Simulation summary

compound & symmetry & system & lab value & functional & atomic volume [Å³/atom] \\
\hline
rhombohedral BiAlO$_{3}$ & R3m & uniaxial strain ε = +1.5% along [11$\bar{2}$0] & - & PW91 & 11.6 \\
hexagonal InAlGe & P6$_{3}$/mmc & P = 2 GPa & - & SevenNet-l3i5 (machine-learned potential) & 22.1 \\
RuMoCN & P-6m2 & - & - & DFT-PBEsol & 9.9 \\
hexagonal WReS$_{2}$Se$_{2}$ & P$\bar{6}$m2 & - & - & PBE+D3(BJ) & 18.2 \\
tetragonal Y$_{2}$VPO$_{8}$ & I$\bar{4}$m2 & (001)-plane biaxial strain: -1% & - & PET-OMat-S (machine-learned potential) & 12.8 \\
tetragonal TiMoCoAl$_{5}$ & P4/mmm & - & - & DFT-PBE & 14.7 \\
tetragonal PbZrO$_{3}$ & P4mm & (100)-plane biaxial strain: +2.4% & unstrained PbZrO3 (Pbam): volume 14.25 Å³/atom (300 K, diffraction) & DFT (r2SCAN) & 15.1 \\
monoclinic TaCrP$_{8}$ & C2 & (001)-plane biaxial strain: +2% & - & DFT-PBEsol & 16.3 \\
cubic ordered Cd$_{0.75}$Zn$_{0.25}$S & P$\bar{4}$3m & - & - & Stillinger-Weber (force field) & 23.5 \\
cubic CsSnBr$_{3}$ & - & (110)-plane biaxial strain: -1% & - & DFT-PBEsol & 38.2 \\
orthorhombic CSi$_{7}$ & Amm2 & - & - & DFT-PBEsol & 17.4 \\
rhombohedral SrZrN$_{2}$ & R$\bar{3}$m & (0001)-plane biaxial strain: -0.8% & - & DFT-PBE & 14.5 \\
α-Co & P6$_{3}$/mmc & (0001)-plane biaxial strain: +0.8% & unstrained Co (P63/mmc): volume 11.07 Å³/atom (diffraction) & PET-OMat-S (machine-learned potential) & 10.9 \\
cubic LuI$_{2}$ & Fm$\bar{3}$m & - & - & DFT-PBE & 34.5 \\
AuCu3-type YTl$_{3}$ & - & - & volume 25.71 Å³/atom (diffraction) & DFT (r2SCAN) & 26.5 \\
cubic Ag & Im$\bar{3}$m & - & Ag (Fm-3m): volume 17.06 Å³/atom (diffraction) & DFT (LDA) & 16.3 \\